First-principles data

crystal; symmetry; case; functional; result; experiment
hexagonal MgB₂; -; uniaxially strained by -0.5% along [112̄0]; PBEsol; "c-axis length 3.507 Å; theoretical density 2.691 g/cm^3; average nearest-neighbor distance 2.003 Å; shortest B nearest-neighbour distance 1.763 Å; longest B bond length in the first coordination shell 1.766 Å; mean transverse normal strain 0.068 %"; "unstrained MgB2 (P6/mmm): density 2.63 g/cm³ (X-ray density); unstrained MgB2 (hexagonal AlB2-type, P6/mmm): a = 3.085, c = 3.518 Å (single crystal, single-crystal X-ray diffraction)"
TaAs₂; I4/mmm; -; PBEsol; formation enthalpy -0.32 eV per atom; -
hafnon (HfSiO₄); -; -; PBEsol; bulk elastic modulus 231 GPa; -
TaTiC; R3m; with the lattice vectors of ZrTiC; r²SCAN; "average nearest-neighbor distance 2.189 Å; mean distance between the tantalum site and the 3 closest atoms 2.210 Å"; -